crystal; space group; case; measured; theory; remark; volume [Å³/atom]
GeIn2O7Sn; #8; -; -; DFT-PBEsol; -; 14
C7NbTa6; #166; under biaxial strain of +1% in the (0001) plane; -; DFT-PBEsol; -; 11
Cl4CuIn; #10; 8 GPa; -; DFT (LDA); -; 18
Pt2Rh; #164; -; -; SevenNet-l3i5 (machine-learned potential); -; 15
O3PtZn; #63; 2 GPa; -; SevenNet-l3i5 (machine-learned potential); -; 11
BiO2ScTe; #107; under biaxial strain of -1% in the (110) plane; -; DFT-PBEsol; -; 18
Ca8Ge2O14V; #5; -; -; PBE+U; -; 13
C2VW; #25; under biaxial strain of -4.5% in the (001) plane; -; optB88-vdW; -; 9
β-cristobalite O2Si; #122; 2.5 GPa; O2Si (P3221) at ambient pressure: volume 12.55 Å³/atom (diffraction); DFT-PBEsol; -; 12
HfO8Ti2Zr; #2; under biaxial strain of -2% in the (001) plane; -; CHGNet 0.3.0 (machine-learned potential); -; 12
Cu2N2Sr; #10; under biaxial strain of +1.5% in the (010) plane; -; SevenNet-0 (machine-learned potential); -; 15
Ge4IrNiPd2; #6; -; -; DFT-PBE; -; 16
CHf4N3; #65; -; -; DFT (LDA); -; 11
Mo2S6W; #8; +0.75% [010] uniaxial strain; -; PBE+D3(BJ); -; 17
InGaP2; P3m1; -; -; DFT-PBE; -; 24
monoclinic ZrO2; P21/c; -1% uniaxial strain along [010]; unstrained ZrO2 (P21/c): volume 11.72 Å³/atom (diffraction); SevenNet-l3i5+D3(BJ) (machine-learned potential); -; 12
AuScO2; P63/mmc; -; -; MACE-MPA-0 (machine-learned potential); -; 14
Ta5NbN6; Cm; +2% uniaxial strain along [100]; -; PET-MAD-S 1.6 (machine-learned potential); -; 12
InGaAsSb; P3m1; -2.4% biaxial strain in the (0001) plane; -; MACE-MPA-0 (machine-learned potential); -; 29
zinc-blende GaN; -; under biaxial strain of -2.4% in the (110) plane; unstrained GaN (P63mc): volume 11.52 Å³/atom (diffraction); GFN1-xTB (tight binding); -; 12
trigonal Te; P3121; at 1.5 GPa; Te (P3221) at ambient pressure: volume 33.77 Å³/atom (diffraction); PET-OMat-S+D3(BJ) (machine-learned potential); -; 31
Al2NbO8Ta; #8; -; -; DFT-PBE; -; 12
PbSe2Sn; #166; -; -; DFT (r2SCAN); -; 28
Ge5Na; #113; -; -; DFT (r2SCAN); -; 21
LaN2Sc; #123; -; -; MACE-MPA-0 (machine-learned potential); -; 16
O2Ti; #180; -; O2Ti (P42/mnm): volume 10.41 Å³/atom (diffraction); PET-MAD-S 1.6 (machine-learned potential); -; 20
S2SeSn2Te; #156; P3m1-ordered, unlike-pair fraction 10%; -; PBE+D3(BJ); -; 25
C5GeSi6; #8; 8 GPa; -; PET-OMAD-S (machine-learned potential); -; 11
AsCd2Cl; #156; +1% [0001] uniaxial strain; -; MACE-MPA-0 (machine-learned potential); doubtful: it relaxed to a cell whose proportions differ from the given one's by over 8%; 32
Hf3Ti2N5; R-3m; -1% uniaxial strain along [0001]; -; DFT-PBE; -; 11
Cd4SSe3; #160; -; -; LDA+U; -; 26
cubic perovskite CaO3Zr; -; 1.5 GPa; CaO3Zr (Pm-3m) at ambient pressure: volume 12.99 Å³/atom (diffraction); PET-OMat-S (machine-learned potential); -; 14